Calculated properties

r2SCAN meta-GGA run on Cu11Au7Si2 [P4/mmm] finished: bulk modulus = 159 GPa
HSE06 hybrid DFT run on HgZn3Te4 [I-42m] finished: theoretical least direct gap = 1.55 eV, theoretical band gap with spin-orbit coupling = 1.25 eV
r2SCAN+U run on Ba2VF6 [P21/c] finished: formation energy = -3.77 eV per atom
r2SCAN+rVV10 run on AgTa3V2O13 [P1] finished: density = 5.79 g/cm³, energy above competing phases = 15 meV/atom, cohesive energy = 6.63 eV/atom
r2SCAN+rVV10 run on yttrium(III) telluride (Y2Te3) [R-3m], element: Te finished: energy of a vacancy of Te in a face = 3.65 eV
r2SCAN meta-GGA run on Fe5Si3 (0001) [P6_3/mcm] finished: work function = 3.98 eV
r2SCAN meta-GGA run on Ag2BeSiSe4 [I-4] finished: bulk modulus = 62 GPa
r2SCAN+rVV10 run on KPb4(AsO4)3 [P6_3] finished: density = 6.64 g/cm³, energy above competing phases = -12 meV/atom, cohesive energy = 4.41 eV/atom
r2SCAN meta-GGA run on Mg7SnTe8 [F-43m] finished: shear modulus = 6 GPa, Young's modulus = 16 GPa
r2SCAN meta-GGA run on monoclinic NiP2 [C2/c] finished: volume = 14.7 Å³ per atom [measured: volume = 14.50 Å³/atom (diffraction)]
DFT-LDA run on LaPd6Sn [Fm-3m] finished: theoretical band gap = 0.00 eV
r2SCAN meta-GGA run on TaGa2Al [I-4m2] finished: formation energy = -0.29 eV per atom
r2SCAN meta-GGA run on ordered Hf0.5Zr0.5PdAu2 (010) [P2/c] finished: adsorption energy of whole H2 in r2SCAN = -0.34 eV
r2SCAN meta-GGA run on Sr7Cu16CdSi8Se32 [C2], (010) surface finished: surface energy = 0.22 J/m²
HSE06 hybrid DFT run on Na2Si(PO4)2 [P-3] finished: theoretical band gap = 6.95 eV
r2SCAN meta-GGA run on CrPt4Ga2 [P-1] finished: bulk modulus = 167 GPa
r2SCAN meta-GGA run on KNb12C8Se8 [P-3m1] finished: formation energy = -0.83 eV per atom
r2SCAN+U run on CaCeAlSiO6 [R3] finished: density = 5.51 g/cm³, energy above competing phases = 89 meV/atom
r2SCAN meta-GGA run on Zr5Mo2Si2C6 [P6_3/mmc] finished: net magnetic moment = 0.00 μB per atom
r2SCAN meta-GGA run on LaPd5 (10-12) [P6/mmm] finished: surface energy = 1.57 J/m²
r2SCAN+U+rVV10 run on BiNi2Re2SbO14 [P3] finished: theoretical least direct gap = 2.27 eV
r2SCAN meta-GGA run on calcium digermanide (CaGe2) [P-3m1] finished: bulk modulus = 57 GPa
r2SCAN meta-GGA run on Sr2TiGeO6 [P4/mmm] finished: formation energy = -2.96 eV per atom
r2SCAN meta-GGA run on Nb4BS4 (110) [I4/mcm] finished: surface energy = 0.01 J/m²